Calculated properties

formula	space group	system	theory	result	lab value
ScAlN2	R-3m	-	GGA-PBEsol	c33 510.9 GPa; c44 143.9 GPa; ν (Hill average) 0.220; longitudinal wave speed cL in a polycrystal 10.25 km s⁻¹; vt (polycrystal) 6.137 km s⁻¹; Debye temperature from elastic constants 946.0 K	-
palladium (Pd)	-	(001) in-plane biaxial strain of -2%	PET-OMat-S (machine-learned potential)	volume 15.2 Å^3/atom	unstrained Pd (Fm-3m): volume = 14.71 Å³/atom (diffraction)
Cu2AgNi	I4/mmm, tetragonal	-	GGA-PBEsol	avg. Fermi velocity vF 5.715 10⁵ m/s; G_Hill 52.47 GPa; VRH Young's modulus 142.4 GPa; c11 204.1 GPa; c12 142.3 GPa; c13 150.9 GPa	-
hcp Zn	P63/mmc	at 10 GPa	GGA-PBEsol	volume 12.8 Å^3/atom	Zn (P63/mmc) at ambient pressure: volume = 15.21 Å³/atom (diffraction)
NaLiSe	F-43m	-	GGA-PBEsol	volume 22.1 Å^3/atom	-
α-CsCl	Pm-3m	-	PBE+D3	calculated band-gap energy 4.99 eV	band gap = 8.3 eV
CSi3	P3m1, trigonal	-	WC	volume 14.5 Å^3/atom	-
NbO	Pm-3m	-	GGA-PBEsol	volume 12.3 Å^3/atom	volume = 12.44 Å³/atom (diffraction)